Simulation summary

We ran PBE on the (11-20) face of TaCrC2 (space group P-6m2, #187) (3.6 Å film) (remark: doubtful) and found that its surface energy is 1.96 J/m².
When In2SeS (space group Cm, #8) is calculated with MACE-MPA-0+D3(BJ) (machine-learned potential), the formation energy from the elements is -0.56 eV per atom.
We ran r2SCAN on the (010) surface of W3Mo (space group Cmmm) (4.4 Å film) and found that its electron work function is 4.57 eV.
We ran r2SCAN+D3(BJ)-ATM on the (001) face of rock salt HfN (space group Fm-3m, #225) (9.1 Å film) and found that its surface energy is 1.92 J/m².
When an atomically thin sheet of InGaSSe (space group R3m, #160) (1 layer) is calculated with PBE+D3(BJ) (remark: doubtful), the E_vac − E_CBM is 4.47 eV.
When substitutional antimony on the silicon site (Sb_{Si}) (site 3 of 3) in MoSi3C4 (space group P3m1, #156) (1 in 12) is calculated with PBEsol, the energy of substitution is 3.23 eV.
When the (11-20) face of AlB2-type NbB2 (7.7 Å film) is calculated with LDA (remark: doubtful), the DOS within ~0.2 eV of E_F is 0.252 states/eV per atom.
When ZrO2 (space group Pca2_1, #29) is calculated with SevenNet-0 (machine-learned potential), the V/N is 11.8 Å³ per atom. Experimentally, ZrO2 (Pca21) has a volume of 11.28 Å³/atom (diffraction).
We ran PBEsol on the neutral phosphorus vacancy (V_{P}) in In4AsP3 (space group P-43m, #215) (32-atom cell) (remark: doubtful) and found that its total spin moment m_s of the cell is 0.250 μ_B and its maximum spin magnetic moment on a single atom is 0.013 μ_B.
We ran r2SCAN on the (100) face of CoNi6 (space group C2/m, #12) (9.9 Å film) and found that its magnetic moment is 0.89 μ_B/atom.
We ran PBE on the (010) face of InGaAlBSb4 (space group Cm, #8) (8.5 Å film) and found that its surface energy is 0.26 J/m².
We ran PBE0@PBE on the (100) surface of HfGeO4 (space group Cmmm) (6.5 Å film) and found that its theoretical band-gap energy is 4.34 eV.